Computed values

1. Ba3Cr2S6 (barium chromium sulfide) [#167], at 600 K: DFT (r2SCAN) median free path (heat carriers) 11 nm, median speed (heat carriers) 2.4 km/s, median lifetime (heat carriers) 4.3 ps
2. intermetallic YNiPb [#62]: DFT (r2SCAN) mean on site force constant (Y) 88 N/m, mean on site force constant (Ni) 73 N/m, mean on site force constant (Pb) 137 N/m
3. Pr(HCO2)3 [#160]: DFT (r2SCAN) mean on site force constant (Pr) 209 N/m, mean on site force constant (H) 223 N/m, mean on site force constant (C) 931 N/m, mean on site force constant (O) 420 N/m
4. zinc blende AlAs [#216], at 300 K: DFT (r2SCAN) lattice thermal conductivity 100 W/(m K), isotopically pure lattice thermal conductivity 100 W/(m K), lattice thermal conductivity in 100 nm grains 28 W/(m K), lattice thermal diffusivity 64 mm²/s, isochoric heat capacity 1.59 MJ/(m³ K), heat capacity weighted anharmonic linewidth percent of frequency 0.28 [measured: thermal conductivity = 91 W/(m K) (300 K, handbook value)]
5. B2Na2O10TeTm2 [#14], at 300 K: DFT (r2SCAN) frequency below which heat is carried (50%) 61 cm-1, frequency below which heat is carried (90%) 129 cm-1
6. Rb2NaHoF6 [I4/m]: DFT (r2SCAN) (remark: 4f levels left out) computed least direct gap 7.63 eV
7. Ba2AgSb [Fm-3m], at 300 K: r²SCAN+rVV10 frequency below which heat is carried in 100 nm grains (50%) 48 cm-1, frequency below which heat is carried in 100 nm grains (90%) 79 cm-1
8. CaWO4 [Cmc21]: DFT (r2SCAN) (remark: has imaginary modes; without LO-TO splitting) highest zone-center phonon 899 cm-1 [measured: CaWO4 (scheelite, I41/a): highest zone-centre phonon = 912 cm⁻¹ (quoted from earlier observation)]
9. Zn2PdF6 (zinc palladium fluoride) [#162]: DFT (r2SCAN) highest phonon frequency 486 cm-1, mean phonon frequency 252 cm-1, Debye temperature of the mean phonon frequency 484 K, widest phonon gap 0 cm-1, zero point energy 46.9 meV/atom, isochoric specific heat at 298 K 0.555 J/(g K)
10. Ca2IP [#166]: r²SCAN+rVV10 highest phonon frequency 339 cm-1, highest longitudinal phonon frequency at gamma 339 cm-1, mean phonon frequency 161 cm-1, Debye temperature of the mean phonon frequency 310 K, widest phonon gap 18 cm-1, zero point energy 30.0 meV/atom
11. AgAlO2 (silver aluminum oxide) [#194]: DFT (r2SCAN) rms displacement along one axis at 298 K (Ag) 0.076 Å, rms displacement along one axis at 298 K (Al) 0.061 Å, rms displacement along one axis at 298 K (O) 0.066 Å
12. BaLaAuTe3 (barium lanthanum gold telluride) [#63], mobile electrons: HSE06 with spin–orbit coupling highest power factor over relaxation time (300 K) 4.9 ×10¹⁰ W/(m K² s), highest power factor over relaxation time (600 K) 13 ×10¹⁰ W/(m K² s), highest power factor over relaxation time (900 K) 24 ×10¹⁰ W/(m K² s)